Simulation summary

r2SCAN meta-GGA predicts that Mo5 V2 (C2/m) has a B0 of 252 GPa.

LAK gives Pb4Ge3Sn (Cmm2) a reflectance at 589 nm of 40.64 %, a n(589 nm) of 3.506, a 589 nm extinction coefficient of 1.823, a n(193 nm) of 0.737 and a 193 nm extinction coefficient of 1.989.

HSE06+D3 gives C1 Se2 (P4_2/mnm) (sheared by +1.5% between the [110] and [001] axes) a computed smallest valence-to-conduction band gap at the same k-point of 3.261 eV, an E_strained − E_unstrained of -0.127 meV/atom and a stress in shear of 0.017 GPa.

rSCAN predicts that Al3 In1 N2 P2 (P3m1) has a density of states N(E) averaged over approximately EF ± 0.2 eV of 0.076 states/eV per atom.

MACE-MPA-0 (machine-learned potential) predicts that Ba2 O1 P2 Sc2 (I4/mmm) has an E_f of -1.76 eV per atom.

DFT (PBEsol) predicts that As1 Ca2 P2 Sb3 (P1) has a computed Eg of 0.00 eV.

r2SCAN meta-GGA gives Al3 S1 Se3 (R-3m) an atomic volume of 20.6 Å³ per atom.

PET-OMat-S+D3(BJ) (machine-learned potential) predicts that BiAsSe2Te (R-3m) has a lowest optical phonon frequency at Γ (imaginary shown as negative) of 16.34 cm^-1.

rVV10 predicts that C2H4O2SSe (Pc) (remark: without LO-TO splitting) has an ω_max(Γ) of 3108 cm^-1.

AM05 predicts that Fe3 Ni1 Si4 (R3) has a computed Eg of 0.00 eV.

DFT (PBEsol) gives Fe1 Mn1 Pt1 Ti1 (Pmmm) an atomic volume of 13.3 Å³ per atom.

r2SCAN meta-GGA gives CdGaSiN3 (Cc) a lowest photon energy hν with α ≥ 10 μm⁻¹ of 3.853 eV, a reflectance at 589 nm of 16.58 %, a n(589 nm) of 2.374, a 589 nm extinction coefficient of 0.000, a n(193 nm) of 2.505 and a 193 nm extinction coefficient of 1.019.

GAM gives Ca1 Hf2 K1 O6 (Cmmm) a density of states N(E) averaged over approximately EF ± 0.2 eV of 0.678 states/eV per atom.

DFT (PBEsol) gives Hg2 Se5 Zn3 (R3m) an atomic volume of 24.9 Å³ per atom.

MACE-MPA-0 (machine-learned potential) gives Bi1 Nb1 O4 (P2/c) an atomic volume of 13.6 Å³ per atom. In the lab, Bi1 Nb1 O4 (P-1) shows a volume of 13.55 Å³/atom (diffraction).

SevenNet-0 (machine-learned potential) predicts that In2 N5 Sc3 (Immm) has an atomic volume of 12.1 Å³ per atom.